Calculated properties

- Br4Cd3Cl2 [#2], (100) biaxial strain, ε∥ = -3.6%, ε⊥ = 0: r²SCAN+D3(BJ) mean nearest-neighbour (NN) spacing 2.677 Å, distance from bromine to the closest atom in its first coordination shell 2.734 Å, maximum first-shell bond length around bromine 2.754 Å
- tetradymite-type Sb2SeTe2: MACE-MPA-0+D3(BJ) (machine-learned potential) V/N 29.8 Å3/atom [experimental value: volume 30.32 Å³/atom (302 K, diffraction)]
- ordered HgS0.5Te0.5 [#160], keeping the Cd2STe lattice: DFT (PBEsol) average DOS within approximately ±0.2 eV of the Fermi level 0.083 states/eV per atom
- CdHgSeTe [Pmm2], -2% biaxial strain in the (001) plane: PBEsol+SOC elastic strain energy 3.476 meV/atom, average in-plane stress (σxx + σyy)/2 (tensile > 0) -0.862 GPa
- F3I [#36]: DFT-LDA (remark: doubtful) calculated minimum direct energy gap 0.971 eV
- ordered MoTe1.75S0.25 [#8], (001) plane strained biaxially by -3%: rev-vdW-DF2 lattice constant a 27.73 Å, b 3.381 Å, unit cell dimension c 6.094 Å, crystallographic density Dx 7.771 g/cm³, mean nearest-neighbour (NN) spacing 2.638 Å, distance from sulfur to the closest atom in its first coordination shell 2.429 Å
- ordered Sb2Te1.5Se1.5 [#8], (001) plane strained biaxially by -0.75%: DFT-LDA elastic strain energy 0.717 meV/atom, average in-plane stress (σxx + σyy)/2 (tensile > 0) -0.512 GPa
- potassium lanthanum tin oxide (KLaSn2O6) [#38], (010) plane strained biaxially by +2%: DFT (PBE) V/N 14.3 Å3/atom